DFT results

Task: estimate the BLYP result for KLiTa<sub>2</sub>O<sub>6</sub> (Fm-3m, #225).
Answer: V/N 13.0 Å^3/atom

Q: What does r²SCAN+rVV10 give for fluorite-type PtAl<sub>2</sub>?
A: The V/N is 17.1 Å^3/atom.
As measured, it has a volume of 17.20 Å³/atom (diffraction).

Q: What does LAK give for Ga<sub>3</sub>BN<sub>2</sub>P<sub>2</sub> (P-4m2, #115)?
A: The V/N is 13.8 Å^3/atom.

Task: estimate the MS1 result for half-Heusler YPdSb ((001) plane strained biaxially by -1.2%).
Answer: V/N 23.1 Å^3/atom

Q: What does vdW-DF-cx give for LiCaZnF<sub>6</sub> (P312, #149)?
A: The V/N is 12.4 Å^3/atom.

Task: estimate the GGA-PBEsol result for NiLi<sub>3</sub> (P4/mmm, #123).
Answer: V/N 14.2 Å^3/atom

Task: estimate the HISS result for Sr<sub>2</sub>N<sub>2</sub>Cl (C2/c, #15).
Answer: V/N 19.8 Å^3/atom

Task: estimate the HSE result for yavapaiite-type BaGeP2O8 (C2/m).
Answer: V/N 13.1 Å^3/atom
As measured, it has a volume of 12.95 Å³/atom (293 K, diffraction).

Q: What does SCAN give for PdSb<sub>2</sub> (Pnnm, #58) ([010] axis strained uniaxially by +1.2%)?
A: The V/N is 23.6 Å^3/atom.
Experimentally, unstrained PdSb2 (Pa-3) has a volume of 22.45 Å³/atom (diffraction).

Task: estimate the SG4 result for SrPbHf2O6 (Imm2).
Answer: V/N 13.6 Å^3/atom

Task: estimate the r²SCAN+D3(BJ)-ATM+SOC result for Au<sub>3</sub>Ag (Cmmm, #65).
Answer: V/N 17.1 Å^3/atom

Task: estimate the r²SCAN result for LiCu2BiS4 (I-42m) (+0.75% biaxial strain in the (001) plane).
Answer: V/N 21.0 Å^3/atom